First-principles data

| formula | symmetry | system | method | remark | result | experimental value |
|---|---|---|---|---|---|---|
| NbW | P4/mmm | - | PET-OMat-S (machine-learned potential) | - | average volume per atom 17.5 Å^3/atom | - |
| Rb2TeCl3I3 | R3m, no. 160 | lattice fixed to that of Cs2TeCl3I3 | LDA | - | conduction-band effective mass 0.49 m0 | - |
| MgZnSi2N4 | P2_1, no. 4 | (001) in-plane biaxial strain of +1.5%, no out-of-plane cell relaxation | PBEsol | - | computed band-gap energy 3.43 eV | - |
| Sn2ZnO3 | - | nanosheet, +2% in-plane biaxial strain | PET-OMAD-S (machine-learned potential) | without LO-TO splitting | top zone-centre optical mode 507 cm-1 | - |
| FeCo2NiB4 | Pm, no. 6 | - | PET-OMat-S (machine-learned potential) | - | bulk modulus B0 282 GPa | - |
| Cr2Se3 | R-3, no. 148 | - | HSE06 | - | maximum local spin moment 2.779 Bohr magnetons | ordered moment 2.6 μB (for Cr, 6.5 K, quoted from the magnetic structure study of Adachi et al.) |
| BaPbZr2O6 | P4/mmm | - | PBEsol | - | average volume per atom 14.4 Å^3/atom | - |
| In3GaSe3S | P3m1, no. 156 | (0001) plane strained biaxially by +1.6% | LDA | - | elastic strain energy 3.806 meV per atom; avg. in-plane stress (+ = tension) 1.349 GPa | - |
| AlCu | P-6m2, no. 187 | lattice fixed to that of TiCu | LDA | - | density of states within about 0.2 eV of the Fermi energy 0.263 states/eV per atom; mean Fermi velocity ⟨vF⟩ 9.774 10⁵ m/s | - |
| CoPd | C2/m, no. 12 | (100) plane strained biaxially by +1% | PBE | - | cell parameter a 8.874 Å; unit-cell parameter b 2.708 Å; c-axis length 4.617 Å; calculated density 10.17 g/cc; average nearest-neighbor distance 2.547 Å; shortest center-to-vertex distance in the Co coordination polyhedron 2.470 Å | - |
| ZnSe2 | P-3m1, no. 164 | - | PBE+D3(BJ) | - | density of states within about 0.2 eV of the Fermi energy 0.659 states/eV per atom; mean Fermi velocity ⟨vF⟩ 6.760 10⁵ m/s; E − E_pyrite 218.9 meV per atom | - |
| K2GeF6 | P-3m1 | +0.75% uniaxial strain along [0001] | HSE06@PBE | - | computed direct gap Eg,dir 8.472 eV | - |
| CuPt-ordered GaAlAs2 | - | - | GFN1-xTB (tight binding) | - | average volume per atom 22.8 Å^3/atom | - |
| IrAg2NiAl4 | Pmm2, no. 25 | - | LDA | - | density of states within about 0.2 eV of the Fermi energy 0.320 states/eV per atom | - |
| CdHg2Zn2S5 | Imm2, no. 44 | (010) plane strained biaxially by -0.75% | Stillinger-Weber (force field) | - | average volume per atom 22.7 Å^3/atom | - |
| HgZnAl6 | P4/mmm, no. 123 | (110) plane strained biaxially by +2.4% | r2SCAN | - | (110) out-of-plane strain -2.681 % | - |
| Fe2PBr | R-3m, no. 166 | under an applied pressure of 6 GPa | revTPSS | - | average volume per atom 13.9 Å^3/atom | - |
| PbSiGe2 | P-4m2, no. 115 | (001) plane strained biaxially by +0.5% | rev-vdW-DF2 | - | density of states within about 0.2 eV of the Fermi energy 0.117 states/eV per atom; elastic strain energy 0.335 meV per atom; avg. in-plane stress (+ = tension) 0.400 GPa | - |
| Chevrel-type LuMo6S8 | - | (0001) plane strained biaxially by +1.2% | PET-OMat-S (machine-learned potential) | - | elastic strain energy 2.052 meV per atom; avg. in-plane stress (+ = tension) 1.537 GPa | - |
| WMo3SeTe7 | P3m1 | - | MS2 | - | computed direct gap Eg,dir 0.593 eV | - |
| Mg5ZnO6 | C2/m, no. 12 | - | MACE-MPA-0 (machine-learned potential) | - | average volume per atom 9.7 Å^3/atom | - |
| CdSn3S4 | P4mm, no. 99 | under an applied pressure of 2 GPa | rev-vdW-DF2 | - | volume change -7.529 % | - |
| SnGeSi2O8 | Cmmm, no. 65 | (001) in-plane biaxial strain of +1.6%, no out-of-plane cell relaxation | optB88-vdW | - | harmonic average of the effective mass of holes over crystal directions 1.490 m0 | - |
| AgSn3 | Pm-3m, no. 221 | under +4.5% shear between [001] and [110] | r2SCAN | doubtful | density of states within about 0.2 eV of the Fermi energy 0.361 states/eV per atom; elastic strain energy 2.480 meV per atom | - |